Calculated properties

- ordered Cd$_{0.75}$Hg$_{0.25}$S$_{0.5}$Se$_{0.5}$ (space group R3m, no. 160), (11$\bar{2}$0) in-plane biaxial strain of +1.6%: PET-OMat-S (machine-learned potential) E$_{strained}$ − E$_{unstrained}$ 3.482 meV atom⁻¹, direction-averaged in-plane stress σ$_{ip}$ (positive for tension) 1.227 GPa
- brookite titanium dioxide (space group Pbca, no. 61), +4.5% [010]/[001] shear strain: DFT-PBEsol harmonic average of the effective mass of holes over crystal directions 1.537 m_0, E$_{strained}$ − E$_{unstrained}$ 5.788 meV atom⁻¹, shear stress 3.841 GPa [observed: unstrained TiO2 (anatase, I41/amd): hole mass 0.8 m_e]
- TiPtTe$_4$ (space group P2/m, no. 10): SCAN density of electronic states g(E) within roughly 0.2 eV on either side of the Fermi level 0.539 states/eV per atom
- Ag3PO4 (space group P-43n), +0.75% biaxial strain in the (001) plane: MACE-MPA-0+D3(BJ) (machine-learned potential) E$_{strained}$ − E$_{unstrained}$ 0.412 meV atom⁻¹, direction-averaged in-plane stress σ$_{ip}$ (positive for tension) 0.633 GPa
- Ti$_2$TaV$_3$C$_4$ (space group P$\bar{3}$m1, no. 164): DFT-PBEsol V/N 11.4 A^3/atom
- VPdTe$_4$ (space group Cm, no. 8): r2SCAN+rVV10 E$_{form}$ -0.35 eV per atom
- WV$_4$ (space group I4/m, no. 87), (001) in-plane biaxial strain of +1%: PET-OMAD-S (machine-learned potential) V/N 13.6 A^3/atom
- Ca$_2$SnN$_2$ (space group C2/m, no. 12): DFT-r2SCAN E$_{form}$ -0.67 eV per atom
- ordered Al$_{0.8}$Ga$_{0.2}$Sb (space group I$\bar{4}$, no. 82): PET-MAD-S 1.6 (machine-learned potential) C$_{44}$ 34.84 GPa, Hill-averaged Poisson ratio 0.277, estimated Vickers hardness (empirical correlation) 3.984 GPa, polycrystalline longitudinal sound velocity 4.394 km/s, v$_t$ (polycrystal) 2.439 km/s, Debye temperature derived from elastic moduli 261.9 K
- Fe7Co2 (space group P-3m1): DFT (LDA) V/N 10.6 A^3/atom
- AlB$_4$N$_5$ (space group I$\bar{4}$, no. 82), uniaxially strained by +3% along [001]: TASK harmonic average of the effective mass of holes over crystal directions 0.565 m_0
- C13H6Cl2N3O2 (space group P21/c), -4.5% biaxial strain in the (001) plane: r2SCAN+D3(BJ) V/N 11.1 A^3/atom [observed: unstrained C13H6Cl2N3O2 (P21/c): volume 12.42 Å³/atom (293 K, diffraction)]
- Ta$_6$WSi (space group Pm$\bar{3}$, no. 200): SevenNet-0 (machine-learned potential) E$_{form}$ -0.21 eV per atom
- Ta$_2$WN$_3$ (space group P3, no. 143), (0001) in-plane biaxial strain of -3%: PET-OMAD-S (machine-learned potential) V/N 10.6 A^3/atom
- B4 magnesium sulfide: DFT-HSE06 V/N 22.6 A^3/atom [observed: MgS (Fm-3m): volume 17.61 Å³/atom (diffraction)]
- B$_6$As$_5$Sb (space group Cm, no. 8), (001) in-plane biaxial strain of +2%: DFT-HSE06 computed minimum direct energy gap 1.670 eV, E$_{strained}$ − E$_{unstrained}$ 11.04 meV atom⁻¹, direction-averaged in-plane stress σ$_{ip}$ (positive for tension) 5.976 GPa
- Si2CN4 (space group Aea2), +1% uniaxial strain along [010], other dimensions held: DFT-PBEsol (remark: doubtful) harmonic average of the effective mass of holes over crystal directions 2.067 m_0
- TiNi$_4$Ga$_3$ (space group I4/mmm, no. 139): DFT-r2SCAN V/N 12.2 A^3/atom
- Y$_3$Co$_2$In$_3$ (space group P$\bar{6}$2m, no. 189): DFT-HSE06 (remark: without LO-TO splitting) highest Γ-point phonon frequency 178 cm-1
- NaGaAsH (space group P6$_3$mc, no. 186), using the NaGaPH cell parameters: DFT-r2SCAN mean nearest-neighbour distance 1.996 Å, average distance from the As site to its 3 nearest neighbors 2.398 Å
- HfCdGa$_2$ (space group P4/mmm, no. 123), using the HfZnGa$_2$ cell parameters: DFT-PBEsol density of electronic states g(E) within roughly 0.2 eV on either side of the Fermi level 0.275 states/eV per atom, mean Fermi velocity ⟨v$_F$⟩ 8.479 10⁵ m/s, Voigt–Reuss–Hill shear modulus 77.71 GPa, isotropic Young's modulus in the Voigt–Reuss–Hill (VRH) scheme 201.6 GPa, C$_{11}$ 254.9 GPa, C$_{12}$ 142.6 GPa
- ordered PbS$_{0.25}$Se$_{0.25}$Te$_{0.5}$ (space group Fmmm, no. 69): DFT-HSE06 relative energy E$_{rel}$ (reference: Pmmm ordering) -32.36 meV atom⁻¹
- scandium antimonide (space group P6$_3$/mmc, no. 194), from an initial WZ structure: HISS computed energy band gap 0.00 eV
- Ag3Zn2F7 (space group I4/mmm), at 4 GPa: DFT-PBEsol V/N 12.6 A^3/atom
- ZrRhPdCo (space group Pmmm, no. 47): PET-OMat-S (machine-learned potential) lowest optical-branch frequency at the BZ center (negative for an imaginary mode) 129.2 cm-1
- Y$_4$Pt$_4$GaSn (space group P4/mnc, no. 128): OFR2 (remark: doubtful: it includes the strain energy of another functional's geometry) E$_{form}$ -1.11 eV per atom
- HfTiNi2Si2 (space group R3m), -0.5% biaxial strain in the (0001) plane: DFT-HSE06 a 3.956 Å, c lattice constant 19.60 Å, density ρ 7.498 g/cc, mean nearest-neighbour distance 2.385 Å, distance from titanium to the closest atom in its first coordination shell 2.368 Å, longest Ti–neighbour distance in the first coordination sphere 2.415 Å
- LaIrAg (space group Imma, no. 74): DFT-PBEsol density of electronic states g(E) within roughly 0.2 eV on either side of the Fermi level 0.519 states/eV per atom
- In$_3$Ga$_3$NP$_4$As (space group P1, no. 1): r2SCAN+D4 V/N 21.2 A^3/atom
- LuNi5 (space group P6/mmm), +3% uniaxial strain along [0001]: DFT-r2SCAN density of electronic states g(E) within roughly 0.2 eV on either side of the Fermi level 0.751 states/eV per atom, spin polarization around the Fermi energy -53.87 %, maximum atom-resolved spin moment 0.474 μ_B
- HfH$_2$Se$_2$ (space group C2/m, no. 12): rev-vdW-DF2 E$_{form}$ -0.79 eV per atom
- Co$_3$Al (space group P4/mmm, no. 123): DFT-r2SCAN (remark: doubtful) mean Fermi velocity ⟨v$_F$⟩ 4.872 10⁵ m/s